{"compound": "orthorhombic ordered Sc0.25Ga0.5Al0.25N", "space_group": "Pmm2, No. 25", "method": "DD-PBE0", "calculated minimum direct band gap [eV]": 4.122}
{"compound": "tetragonal CuAg2SbSe4", "space_group": "I-4, No. 82", "system": "on the lattice of Ag2CuPSe4", "method": "HSE06", "calculated minimum direct band gap [eV]": 0.525}
{"compound": "orthorhombic MoTiGe2", "space_group": "Imm2, No. 44", "method": "HSE06", "formation energy from the elements [eV per atom]": -0.16}
{"compound": "monoclinic Ba2AgBr5", "space_group": "C2/c, No. 15", "method": "r²SCAN", "remark": "doubtful", "orientationally averaged effective hole mass (harmonic average) [m0]": 0.982}
{"compound": "SrAg2SiS3Se", "space_group": "P1", "method": "r²SCAN", "calculated band gap [eV]": 1.00}
{"compound": "tetragonal GaInCaTe4", "space_group": "I-4, No. 82", "method": "PBEsol", "mean atomic volume [Å³/atom]": 32.0}
{"compound": "K2SrCd2S4", "space_group": "C2/m", "method": "PBEsol", "lowest zone-center optical phonon frequency (negative if imaginary) [cm^-1]": 50.10, "average high-frequency dielectric constant": 4.597, "static refractive index n(0) averaged over directions": 2.144}
{"compound": "trigonal Pt2TiSe4Te2", "space_group": "P-3m1, No. 164", "system": "-2% uniaxial strain along [11-20]", "method": "rVV10", "DOS within ~0.2 eV of EF [states/eV per atom]": 0.413, "spin polarisation of the electronic states near the Fermi level [%]": 43.60, "maximum site-projected spin moment [μB]": 0.273, "elastic strain energy [meV/atom]": 2.699, "uniaxial stress σ (positive in tension) [GPa]": -1.818}
{"compound": "Na2Li2Cl3Br", "space_group": "P4/mmm", "method": "PBEsol", "conduction-band effective mass [m0]": 0.39}
{"compound": "famatinite Cu3SbS4", "method": "vdW-DF3-opt1", "mean atomic volume [Å³/atom]": 19.2, "experimental value": "volume 19.49 Å³/atom (diffraction)"}
{"compound": "monoclinic ZnCd2Se3", "space_group": "Cc, No. 9", "method": "r²SCAN", "calculated minimum direct band gap [eV]": 1.232, "experimental value": "ZnCd2Se3 (alloy, P63mc): band gap 1.99 eV (295 K, photoluminescence)"}
{"compound": "tetragonal VLa2AsO8", "space_group": "I-4m2, No. 119", "method": "PBEsol", "bulk modulus K [GPa]": 116}
{"compound": "cubic ordered SrBr1.75Cl0.25", "space_group": "P-43m, No. 215", "method": "PET-OMAD-S (machine-learned potential)", "mean atomic volume [Å³/atom]": 31.9}
{"compound": "AgCuZn4", "space_group": "P4/mmm", "method": "MACE-MPA-0 (machine-learned potential)", "formation energy from the elements [eV per atom]": 0.08}
{"compound": "rhombohedral ZnSrO2", "space_group": "R-3m, No. 166", "system": "+2.4% biaxial strain in the (0001) plane", "method": "r²SCAN", "mean atomic volume [Å³/atom]": 19.6, "experimental value": "unstrained ZnSrO2 (Pnma): volume 13.90 Å³/atom (diffraction)"}
{"compound": "tetragonal SnCa4P", "space_group": "P4/mmm, No. 123", "method": "PBEsol", "intrinsic resistivity at 300 K [μΩ·cm]": 34.8}
{"compound": "orthorhombic ordered BaPdSi0.5Ge2.5", "space_group": "Amm2, No. 38", "system": "+1.2% shear strain between [010] and [100]", "method": "SevenNet-0 (machine-learned potential)", "remark": "without LO-TO splitting", "top zone-centre optical mode [cm^-1]": 296}
{"compound": "tetragonal In2Ag", "space_group": "P4/mmm, No. 123", "method": "HSE06", "DOS within ~0.2 eV of EF [states/eV per atom]": 0.273}
{"compound": "hexagonal YFBr2", "space_group": "P6_3/mmc, No. 194", "method": "rVV10", "formation energy from the elements [eV per atom]": -2.90}
{"compound": "rhombohedral Al4Pt", "space_group": "R-3m, No. 166", "method": "r2SCAN-L", "mean atomic volume [Å³/atom]": 15.6}
{"compound": "hexagonal MgB2", "method": "PET-OMAD-S (machine-learned potential)", "remark": "without LO-TO splitting", "top zone-centre optical mode [cm^-1]": 748}
{"compound": "cubic BiNaRbKF6", "space_group": "F-43m, No. 216", "method": "TM", "orientationally averaged effective hole mass (harmonic average) [m0]": 5.219}
{"compound": "tetragonal BaTeS2", "space_group": "P4mm, No. 99", "method": "LDA", "calculated band gap [eV]": 0.00}
{"compound": "tetragonal Hg2GePbBi4", "space_group": "I-4, No. 82", "method": "HSE06", "calculated band gap [eV]": 0.00}